Computed values

According to GW (G0W0 from PBE), 3C-SiC (under 5 GPa) has a calculated VBM–CBM gap of 2.22 eV. In experiments on SiC (3C, F-43m) at ambient pressure, the band gap is 2.3 eV (indirect). According to HSE06@PBE, Tl2SrPbI6 (space group C2/m) (-4.5% biaxial strain in the (001) plane) has a calculated VBM–CBM gap of 3.10 eV. According to PBEsol, In2AlGaAs4 (space group Pm, no. 6) (under uniaxial strain of +1.5% in the [100] direction) has a calculated VBM–CBM gap of 0.15 eV. According to PBEsol, Ba2CdGeO5 (space group Pmm2, no. 25) has a calculated VBM–CBM gap of 0.00 eV. According to PBEsol, Hf2Ag (space group I4/mmm, no. 139) (+1.5% (001) biaxial strain) has a calculated VBM–CBM gap of 0.00 eV. According to HSE06@PBE, Na3HF2 (space group C2/m, no. 12) (uniaxial strain ∥ [100]: +1.6%, transverse dimensions constant) has a calculated VBM–CBM gap of 5.29 eV. According to PBE, Y2PtSnO6 (space group R-3) has a calculated VBM–CBM gap of 0.00 eV. At the r2SCAN level, GeSi2O6 (space group C222, no. 21) shows a calculated VBM–CBM gap of 5.30 eV. At the LDA level, Janus SnSSe (space group P3m1, no. 156) shows a calculated VBM–CBM gap of 0.37 eV. In the lab, SnSSe (alloy, P-3m1) shows a band gap of 1.59 eV (nanostructure, diffuse reflectance). At the r²SCAN+D4 level, In2SeS (space group P-6m2, no. 187) (under 1 GPa) shows a calculated VBM–CBM gap of 0.85 eV. According to PBE0, YLuCl6 (space group C2, no. 5) has a calculated VBM–CBM gap of 6.81 eV. According to PBEsol, Nb3MoRu4 (space group Pmmm, no. 47) (under 10 GPa) has a calculated VBM–CBM gap of 0.00 eV.